We ran HSE06 hybrid DFT on TaTi5C6 (space group P-3m1, No. 164) and found that its computed band gap is 0.00 eV.

We ran r2SCAN meta-GGA on GaAl3N3P (space group Cm, No. 8) (+3% (010) biaxial strain) and found that its computed band gap is 0.00 eV.

We ran HSE06 hybrid DFT on BaSrCoNiO6 (space group F-43m) (remark: doubtful) and found that its computed band gap is 0.62 eV.

When GeSbTe3 (space group R-3, No. 148) is calculated with HSE06+D3(BJ), the computed band gap is 0.41 eV.

We ran HSEsol on BaPt3Cu2 (space group P6/mmm, No. 191) and found that its computed band gap is 0.00 eV.

We ran SG4 on Li2TiCl6 (space group R-3, No. 148) (cell parameters taken from Li2HfCl6) and found that its computed band gap is 2.25 eV.

When Nb6InSn (space group Pm-3, No. 200) (-2% strain applied along the [001] axis) is calculated with HSE06 hybrid DFT, the computed band gap is 0.00 eV.

When Cs2RbRhCl6 (space group Fm-3m, No. 225) (under +1.5% shear between [110] and [001]) is calculated with LMBJ, the computed band gap is 2.90 eV.

When K2AlInO4 (space group P2/m, No. 10) (cell parameters taken from K2ScInO4) is calculated with r2SCANh, the computed band gap is 3.61 eV.

When 4H-germanium (-1.6% strain applied along the [11-20] axis) is calculated with QSGW (remark: doubtful), the computed band gap is 0.61 eV.

When ZnCdCu4O6 (space group Pmm2, No. 25) is calculated with HSE06 hybrid DFT, the computed band gap is 0.00 eV.

When In4Co4BiSb3 (space group P-43m) (-1% uniaxial strain along [110]) is calculated with r2SCAN+SOC, the computed band gap is 0.00 eV.

When CaCuIn2 (space group Cmcm, No. 63) (at a pressure of 0.5 GPa) is calculated with HSE06 hybrid DFT, the computed band gap is 0.00 eV.

When HfSnPtSe6 (space group R3, No. 146) is calculated with optB88-vdW, the computed band gap is 0.69 eV.

Measurements on unstrained LiO (P63/mmc) find an optical gap of 3.0 eV (powder, 295 K, UV/Vis diffuse reflectance). We ran HSE06 hybrid DFT on LiO (space group P-62m) (+1% uniaxial strain along [1-100]) and found that its computed band gap is 4.13 eV.

As measured, unstrained BN (phase not stated) has a band gap of 5.9 eV (298 K). We ran vdW-DF3-opt2 on BN (boron nitride) (space group Fmm2, No. 42) (under +1.5% shear between [100] and [010]) and found that its computed band gap is 3.33 eV.

Experiment gives unstrained Sb2Te3 (phase not stated) a band gap of 0.3 eV (thermal gap, slowly crystallized samples; zero gap also reported). We ran DFT-LDA on Sb2Te3 (antimony telluride) (space group I41md, No. 109) (cell parameters taken from In2Te3) (remark: doubtful: the gap is so narrow that the bands may be crossed or inverted) and found that its computed band gap is 0.11 eV.

In the lab, Mg0.5Zn0.5O (alloy) shows a band gap of 4.5 eV (film, metastable solid solution). We ran WC on MgZnO2 (space group Cmmm) (-0.5% biaxial strain in the (001) plane) and found that its computed band gap is 1.99 eV.

When In4As3N (space group Pm-3m, No. 221) is calculated with HISS, the computed band gap is 0.00 eV.

We ran HSE06 hybrid DFT on SrCaNCl (space group R-3m) and found that its computed band gap is 3.19 eV.

As measured, MgZn2O3 (alloy, P63mc) has a band gap of 3.99 eV (film, optical transmission). We ran DFT (PBEsol) on MgZn2O3 (space group P-3m1, No. 164) and found that its computed band gap is 1.83 eV.

When MoRu2 (space group C2/c, No. 15) (cell parameters taken from MoNi2) is calculated with r2SCAN+rVV10, the computed band gap is 0.00 eV.

When SnPb3SSe3 (space group Pmm2, No. 25) is calculated with HISS, the computed band gap is 0.16 eV.

When Cd4S2SeTe (space group P-4m2) is calculated with r2SCAN+D3(BJ)-ATM, the computed band gap is 0.97 eV.

We ran HSE12 on CdHg3S4 (space group P-43m, No. 215) (cell parameters taken from MgHg3S4) and found that its computed band gap is 1.17 eV.

When NiSn (space group Pm-3m, No. 221) is calculated with PBEsol+DMFT, the computed band gap is 0.00 eV.

We ran GFN1-xTB (tight binding) on WSi5C6 (space group C222, No. 21) and found that its computed band gap is 0.00 eV.

We ran DFT (PBEsol) on NaMgTlF4 (space group I4mm, No. 107) and found that its computed band gap is 3.62 eV.

When Cs2AuAs (space group Cmcm, No. 63) (-1.5% (001) biaxial strain) is calculated with HSE06 hybrid DFT, the computed band gap is 1.48 eV.

Experiment gives GaAl3N4 (alloy, P63mc) a band gap of 5.2 eV (film, doped, 295 K, photoluminescence). When GaAl3N4 (space group Cm) (-1% biaxial strain in the (001) plane) is calculated with r2SCAN meta-GGA, the computed band gap is 4.21 eV.

We ran HSE06 hybrid DFT on In2PbBr2I2 (space group C2/m, No. 12) and found that its computed band gap is 1.80 eV.

When Ca6MgCd3Al2 (space group I4mm, No. 107) is calculated with HSE06 hybrid DFT, the computed band gap is 0.00 eV.